Calculated properties

Calculations on Bi2Te3 [R-3m] with PBE+D3(BJ) yield an atomic volume of 33.4 Å³ per atom. Experimentally, Bi2Te3 (R-3m) has a volume of 33.95 Å³/atom (diffraction). With PET-MAD-S 1.6 (machine-learned potential), we obtain for bismuth antimonide (BiSb) [F-43m, No. 216] an atomic volume of 45.0 Å³ per atom.